Computed values

Crystal & Space group & System & Method & Remark & Formation energy from the elements [eV atom⁻¹] & experiment \\
\hline
FeNiB2 & Pmn21, orthorhombic & - & r²SCAN & - & -0.21 & - \\
SnCN2H5I2Br & Pm & - & PBEsol+D3 & - & -0.69 & - \\
NbWO4 & Cm & sheet, 1 layer & PBE & doubtful: it includes the strain energy of another functional's geometry & -2.04 & - \\
Co3Ni2Si10 & C2/m, monoclinic & - & PBE & - & -0.45 & - \\
Cs2PbSnBr5Cl & Amm2, orthorhombic & - & PBE & - & -1.41 & - \\
Bi4Sb2Te9 & C2/m, monoclinic & - & PET-OMat-S+D3(BJ) (machine-learned potential) & - & -0.19 & - \\
NaBiO2 & P21/m, monoclinic & - & PBE & - & -1.23 & - \\
Hf8C5 & R-3m, rhombohedral & - & TPSS & - & -0.90 & - \\
Ga2AlAsSb2 & P3m1 & - & revPBE & doubtful: it includes the strain energy of another functional's geometry & -0.23 & - \\
B27 TiSi & - & - & WC & doubtful: it includes the strain energy of another functional's geometry & -0.84 & formation enthalpy -39.2 kcal/mol (orthorhombic) \\
VTaC2 & P-6, hexagonal & - & PBE & - & -0.01 & - \\
In2SeS & P-3m1 & sheet, 1 layer & LDA & - & -0.52 & - \\
RuPt4 & Immm, orthorhombic & - & PET-OMat-S (machine-learned potential) & - & 0.00 & - \\
Eu2Cl3F & Pn-3m & - & PBEsol & - & -2.65 & - \\
InGaAl2As2Sb2 & Pm, monoclinic & - & PET-OMat-S+D3(BJ) (machine-learned potential) & - & -0.12 & - \\
ThSiO4 & I41/amd, tetragonal & - & MACE-MPA-0 (machine-learned potential) & - & -3.54 & formation enthalpy -2144 kJ/mol (powder, 298 K, oxide melt solution calorimetry) \\
Au2Hg6SO3 & Pmm2, orthorhombic & - & LDA & doubtful: it includes the strain energy of another functional's geometry & -0.12 & - \\
In2GaAlO6 & R3, rhombohedral & - & PBE+D3(BJ) & - & -2.04 & - \\
AgZr2 & I4/mmm, tetragonal & - & PBEsol & - & -0.13 & - \\
HfGeSi4N8 & I-4, tetragonal & - & PBE & doubtful: it includes the strain energy of another functional's geometry & -0.75 & - \\
NaLaZn2Cd2P4 & Pm, monoclinic & - & LDA & doubtful: it includes the strain energy of another functional's geometry & -0.48 & - \\
TaGa2Al & I-4m2 & - & PET-OMat-S (machine-learned potential) & - & -0.24 & - \\
BiSbTe3 & R3m, rhombohedral & - & PBEsol+D3(BJ) & doubtful: it includes the strain energy of another functional's geometry & -0.15 & - \\
CdI2-type FeBr2 & P-3m1, trigonal & - & r2SCAN+rVV10 & - & -0.87 & formation enthalpy -0.849 eV per atom (at 298 K, from enthalpies of reaction) \\
Al3Ga5N8 & I-4m2 & - & r²SCAN & - & -1.01 & - \\
Ta2MoO8 & - & 2D form & PBE & - & -2.34 & - \\
Na12Zn2SeS7 & P3m1, trigonal & - & LDA & doubtful: it includes the strain energy of another functional's geometry & -1.12 & - \\
scheelite-type PbWO4 & I41/a & - & PBEsol & - & -1.95 & formation enthalpy -1.937 eV/atom (298 K, Kubaschewski's thermochemical tables) \\
Al2In2PAs3 & Pm & - & r²SCAN & - & -0.50 & - \\
MgCuPI & Pmm2, orthorhombic & - & LDA & doubtful: it includes the strain energy of another functional's geometry & -0.32 & - \\
Si3GeSn2 & Imm2, orthorhombic & - & PBEsol & - & 0.12 & - \\
CdZnBr4 & C2/m, monoclinic & - & PET-OMAD-S+D3(BJ) (machine-learned potential) & - & -1.05 & - \\